Computed values

1. orthorhombic Tl3H2F (Immm), 1.5 GPa: GGA-PBEsol (remark: without LO-TO splitting) highest-frequency Γ mode without LO–TO splitting 601 cm^-1
2. orthorhombic indium gold antimonide In4AuSb5 (Imm2): DFT-LDA (remark: doubtful: it includes the strain energy of another functional's geometry) formation enthalpy 0.01 eV per atom
3. monoclinic calcium beryllium selenide CaBeSe2 (Cm): r²SCAN formation enthalpy -1.42 eV per atom
4. cubic Mg-Lu-Sc-In compound MgLuScIn (F-43m): r²SCAN formation enthalpy -0.34 eV per atom
5. tetragonal W-Cu-Ni compound WCu2Ni (P4/mmm): HSE density of electronic states g(E) within roughly 0.2 eV on either side of the Fermi level 0.869 states/eV per atom, average vF 3.716 10⁵ m/s, elastic tensor component C11 247.7 GPa, elastic tensor component C12 263.0 GPa, elastic tensor component C13 136.9 GPa, elastic tensor component C33 259.6 GPa
6. BiTeF (P63mc), +1% biaxial strain in the (0001) plane: r²SCAN mean atomic volume 28.1 Å^3/atom
7. tetragonal ordered In0.5Al0.5YN2 (I-4): vdW-DF3-opt2 mean atomic volume 15.3 Å^3/atom
8. tetragonal magnesium zirconium rhodium germanide Mg2ZrRh4Ge (P4/mmm): r²SCAN electrical resistivity at 300 K 14.8 μΩ-cm
9. tetragonal ordered Mg0.5Cd0.25Zn0.25O (P4mm): GGA-PBEsol lowest optical phonon frequency at Γ (imaginary shown as negative) 91.84 cm^-1, average ε∞ 4.553, long-wavelength refractive index n∞ averaged over polarisation directions 2.134, signed birefringence (nε − nω) -0.096
10. GeSi4C5 (I-4m2): PET-MAD-S 1.6+D3(BJ) (machine-learned potential) elastic tensor component C44 228.2 GPa, polycrystalline Poisson's ratio ν (Hill average) 0.172, Vickers hardness predicted by an empirical model 26.12 GPa, longitudinal sound velocity vl (polycrystalline) 10.63 km s⁻¹, isotropic aggregate VS 6.695 km s⁻¹, ΘD (elastic) 1001 K
11. B35 FeGe, biaxially strained by +3% in the (10-10) plane, cell otherwise fixed: GGA-PBEsol (remark: without LO-TO splitting) highest-frequency Γ mode without LO–TO splitting 305 cm^-1 [measured: unstrained FeGe (cubic B20, P213): highest zone-centre phonon = 290 cm⁻¹ (single crystal, far-infrared reflectivity)]
12. HfTi2ZrO8 (Imm2): GGA-PBEsol mean atomic volume 11.4 Å^3/atom
13. rhombohedral AlGaSSe2 (R3m): r2SCAN+D3(BJ) mean atomic volume 21.8 Å^3/atom
14. monoclinic calcium aluminum oxide CaAl2O4 (P2_1/m), +0.8% equibiaxial strain in (001): DFT-LDA theoretical band gap Eg 5.09 eV
15. monoclinic ordered Cs0.5Li0.5H2N (Pm): r²SCAN lowest optical phonon frequency at Γ (imaginary shown as negative) -487.3 cm^-1, average ε∞ 2.652, long-wavelength refractive index n∞ averaged over polarisation directions 1.628
16. rhombohedral scandium iodide ScI3 (R-3), biaxially strained by +3% in the (0001) plane, cell otherwise fixed: PET-OMat-S+D3(BJ) (machine-learned potential) lowest optical phonon frequency at Γ (imaginary shown as negative) 40.00 cm^-1
17. tetragonal magnesium lanthanum nickel silicide MgLaNiSi2 (I-4m2): r2SCAN+rVV10 formation enthalpy -0.60 eV per atom
18. trigonal gallium aluminum nitride Ga5AlN6 (P3m1): HSE theoretical band gap Eg 3.46 eV
19. hexagonal gallium nitride GaN (P6_3/mmc): GGA-PBEsol theoretical minimum direct energy gap 1.734 eV [measured: GaN (wurtzite, P63mc): band gap = 3.4 eV (optical)]
20. tetragonal cadmium lead telluride CdPb4Te5 (I4/mmm): GGA-PBEsol formation enthalpy -0.34 eV per atom
21. cubic Ti-Cu compound Ti3Cu (Pm-3n): EAM (force field) compression modulus 96 GPa
22. tetragonal ordered Mg0.5Hg0.25Zn0.25Te (P-4m2): r²SCAN electron band mass 0.14 m₀
23. rhombohedral manganese silicide Mn5Si (R32): TM (remark: doubtful) mean atomic volume 10.8 Å^3/atom
24. monoclinic bismuth niobium oxide BiNbO4 (C2/c), +2% equibiaxial strain in (001): MACE-MPA-0 (machine-learned potential) elastic strain energy 3.752 meV atom⁻¹, average in-plane normal stress (+ tensile, − compressive) 1.798 GPa
25. Ti2N2O (I4/mmm), on the lattice of Zr2N2O: HSE theoretical band gap Eg 1.86 eV
26. rock-salt TiC, +1.5% uniaxial deformation along [001]: MEAM (force field) lowest optical phonon frequency at Γ (imaginary shown as negative) 666.9 cm^-1
27. Sb4O2S2TeSe (Cm): r2SCAN+D3(BJ) formation enthalpy -0.66 eV per atom
28. K2NiF4-type Ca2SiO4: r²SCAN mean atomic volume 10.6 Å^3/atom [measured: Ca2SiO4 (P21/c): volume = 12.33 Å³/atom (diffraction)]
29. hexagonal PCl3 (P6_3): rVV10 elastic tensor component C33 11.08 GPa, elastic tensor component C44 6.16 GPa, polycrystalline Poisson's ratio ν (Hill average) 0.308
30. orthorhombic Cu2CdSnS2Se2 (Fmm2): r²SCAN ρ_calc 5.280 g/cm³, nearest-neighbor distance averaged over all atoms 2.387 Å, cell parameter a 8.072 Å, lattice parameter b 8.078 Å, lattice constant c 11.20 Å, mean bond length between the Sn site and its 4 nearest neighbours 2.511 Å
31. tetragonal silver indium telluride AgInTe2 (P-4m2): WC theoretical band gap Eg 0.00 eV [measured: AgInTe2 (chalcopyrite, I-42d): band gap = 0.96 eV]
32. orthorhombic yttrium gallium oxide Y3GaO6 (Cmc2_1), 12 GPa: N12 theoretical band gap Eg 4.32 eV [measured: Y3GaO6 (Cmc21) at ambient pressure: band gap = 5.49 eV (powder, UV-visible absorption)]